First-principles data

* MoSSe in Cm: PBE0 computed largest energy gap near the Fermi level 1.955 eV, computed HOMO-LUMO energy gap ΔEHL 1.955 eV; vs lab value: MoSSe (P3m1): optical gap = 1.78 eV (film, 1 layer, 0 K, photoluminescence of the neutral exciton)
* AlGa2N3 in P3m1, Sn(Al) (site 2 of 2), doped with 16.7% tin: r2SCAN computed largest energy gap near the Fermi level 2.079 eV, computed HOMO-LUMO energy gap ΔEHL 0.000 eV; vs lab value: AlGa2N3 (alloy, P63mc): band gap = 4.09 eV (film, photoluminescence peak)
* tetragonal germanium dioxide: PBE computed largest energy gap near the Fermi level 1.129 eV, computed HOMO-LUMO energy gap ΔEHL 1.129 eV; vs lab value: band gap = 4.6 eV (rutile, single crystal, spectroscopic ellipsometry)
* Mg2Cd4S5Se in P3m1, In substituting for Mg (next to 1 S and 3 Se), 1 in 6: PBE (remark: doubtful: the moment doesn't fit the electron count, so bands are partly filled on this k-mesh) computed largest energy gap near the Fermi level 1.176 eV, computed HOMO-LUMO energy gap ΔEHL 0.000 eV
* SnGeSiN4 in Pm, Ga substituting for Sn (site 1 of 2), 1 in 4: HSEsol computed largest energy gap near the Fermi level 2.135 eV, computed HOMO-LUMO energy gap ΔEHL 0.000 eV, max. atomic spin moment ms 0.212 μB
* BaPS3 in P21/c, Ge substituting for P, 25% Ge: PBEsol0 computed largest energy gap near the Fermi level 2.966 eV, computed HOMO-LUMO energy gap ΔEHL 1.196 eV, max. atomic spin moment ms 0.099 μB; vs lab value: undoped BaPS3 (P21/c): band gap = 4.3 eV (powder, 295 K, UV-vis diffuse reflectance)
* FeSTe in Pmn21: HSE06 computed largest energy gap near the Fermi level 1.354 eV, computed HOMO-LUMO energy gap ΔEHL 1.354 eV
* Na2CO3 in P-1, neutral C vacancy, 36-atom cell: HSE06@PBE computed largest energy gap near the Fermi level 4.782 eV, computed HOMO-LUMO energy gap ΔEHL 4.782 eV
* HfO8Zr3 in Pmm2, neutral V(O) (site 6 of 6), 24-atom simulation cell: HSE06@PBE computed largest energy gap near the Fermi level 3.470 eV, computed HOMO-LUMO energy gap ΔEHL 1.966 eV
* Sn2GeSiO8 in C2: HSE06@PBE computed largest energy gap near the Fermi level 4.409 eV, computed HOMO-LUMO energy gap ΔEHL 4.409 eV
* zirconium titanate (ZrTiO4) in Cm: PBEsol computed largest energy gap near the Fermi level 2.604 eV, computed HOMO-LUMO energy gap ΔEHL 2.604 eV; vs lab value: ZrTiO4 (alloy, Pbcn): band gap = 3.65 eV (diffuse reflectance at room temperature)
* GaLi3SrTe4 in P-43m, Hg(Ga), 1-in-4 replacement: PBE0 computed largest energy gap near the Fermi level 1.532 eV, computed HOMO-LUMO energy gap ΔEHL 0.955 eV, max. atomic spin moment ms 0.069 μB